Simulation summary

Mo2NbC2 (R-3m, no. 166) by PET-OMAD-S (machine-learned potential) (remark: without LO-TO splitting) → maximum zone-center phonon frequency (no LO-TO splitting) 638 cm⁻¹
Cu3SbTe4 (I-42m, no. 121) by r²SCAN (remark: without LO-TO splitting) → maximum zone-center phonon frequency (no LO-TO splitting) 173 cm⁻¹
KAg3ZrSe4 (P-43m), +1.6% uniaxial strain along [110], other dimensions held by PBEsol (remark: without LO-TO splitting) → maximum zone-center phonon frequency (no LO-TO splitting) 285 cm⁻¹
delafossite CoPdO2, +1% uniaxial strain along [0001] by r²SCAN (remark: without LO-TO splitting) → maximum zone-center phonon frequency (no LO-TO splitting) 699 cm⁻¹; vs observed: unstrained CoPdO2 (delafossite, R-3m): highest zone-centre phonon = 730 cm⁻¹ (single crystal)
Ge3Bi2Se2Te4 (R3m, no. 160) by r2SCAN+rVV10 (remark: without LO-TO splitting) → maximum zone-center phonon frequency (no LO-TO splitting) 190 cm⁻¹
Nb2VZrN4 (P3m1, no. 156) by PBEsol (remark: without LO-TO splitting) → maximum zone-center phonon frequency (no LO-TO splitting) 673 cm⁻¹
InSc2N3 (P2_1/m, no. 11) by PET-OMAD-S (machine-learned potential) (remark: without LO-TO splitting) → maximum zone-center phonon frequency (no LO-TO splitting) 622 cm⁻¹
Pd4Si (Cmmm) by PBEsol (remark: without LO-TO splitting) → maximum zone-center phonon frequency (no LO-TO splitting) 366 cm⁻¹